Formula & Symmetry & System & Functional & Remark & Result & observed \\
\hline
ordered Cu2Sn0.5Si0.5S3 & #8 & - & MACE-MPA-0 (machine-learned potential) & - & formation energy -0.38 eV per atom & - \\
CaSiN2 & I-42d & - & DFT (PBEsol) & - & electron effective mass 1.31 electron masses & - \\
AgTl3P2Se2 & #115 & in the unit cell of AgIn3P2Se2 & vdW-DF3-opt1 & - & calculated band gap 0.00 eV & - \\
MoAlC & #129 & - & PET-MAD-S 1.6 (machine-learned potential) & - & shear modulus (Hill average) 62.43 GPa; Young's modulus (Hill average) 168.6 GPa; elastic constant C11 325.9 GPa; elastic constant C12 179.0 GPa; elastic constant C13 121.3 GPa; elastic constant C33 236.9 GPa & - \\
La2PtNiZn4 & #38 & - & SevenNet-l3i5 (machine-learned potential) & - & bulk modulus 74 GPa & - \\
Ge5C3 & R3m & - & MS0 & - & volume 15.1 Å³ per atom & - \\
RbLi2BN2 & #139 & in the unit cell of KLi2BN2 & r2SCAN+D3(BJ) & - & calculated band gap 4.06 eV & - \\
HfCo2B2 & #139 & - & WC & - & formation energy -0.74 eV per atom & - \\
MnNi7 & Fm-3m & -1.5% biaxial strain in the (001) plane & DFT (LDA) & - & magnetic moment 0.91 μB per atom & - \\
In2CdF4 & I4/mmm & +3.6% biaxial strain in the (001) plane, other dimensions held & DFT (LDA) & without LO-TO splitting & highest zone-center phonon 363 cm⁻¹ & - \\
FrAuS & #63 & - & r2SCAN+D3(BJ)-ATM & - & formation energy -0.87 eV per atom & - \\
Rb6OTe2 & #164 & - & DFT (r2SCAN) & - & electron effective mass 0.31 electron masses & - \\
InAl6N7 & #160 & +1% [0001] uniaxial strain, lateral dimensions fixed & DFT (r2SCAN) & - & static dielectric constant 8.8 & - \\
SnTiO3 & #11 & - & PET-OMAD-S (machine-learned potential) & - & bulk modulus 45 GPa & SnTiO3 (R-3): bulk modulus = 23 GPa (synchrotron powder diffraction in a diamond anvil cell to 19 GPa) \\
Ti2AgH2 & #139 & - & DFT (PBEsol) & - & formation energy -0.32 eV per atom & - \\
NaCdI3 & #12 & - & SevenNet-0+D3(BJ) (machine-learned potential) & - & formation energy -1.10 eV per atom & - \\
NaCuHgSiSSe3 & #1 & - & DFT (r2SCAN) & doubtful & hole mass (harmonic mean over directions) 1.380 m_e & - \\
ordered AlClI1.5Br0.5 & #1 & - & MACE-MPA-0+D3(BJ) (machine-learned potential) & - & volume 30.3 Å³ per atom & - \\
SrO3 & #41 & shear strain of +1.5% between the [100] and [010] directions & DFT (r2SCAN) & - & static dielectric constant 9.0 & - \\
ordered Ge0.125Si0.875C & #216 & in the unit cell of SnSi7C8 & DFT (r2SCAN) & - & mean distance to the nearest neighbour 1.916 Å; mean distance from the Ge site to its 4 nearest neighbours 1.978 Å & - \\
ScRuRh2B & #123 & - & DFT (PBEsol) & - & density of states within about 0.2 eV of the Fermi level 0.507 states/eV per atom; shear modulus (Hill average) 127.4 GPa; Young's modulus (Hill average) 321.0 GPa; elastic constant C11 459.8 GPa; elastic constant C12 106.7 GPa; elastic constant C13 101.2 GPa & - \\
SrPbSe2 & R-3m & - & RS-DDH & - & calculated band gap 2.13 eV & - \\
MgScPt & #63 & (001) plane strained biaxially by -1.5% & DFT (PBEsol) & - & calculated band gap 0.00 eV & - \\
Bi2InTe4Cl & #12 & - & DFT (PBEsol) & - & formation energy -0.33 eV per atom & - \\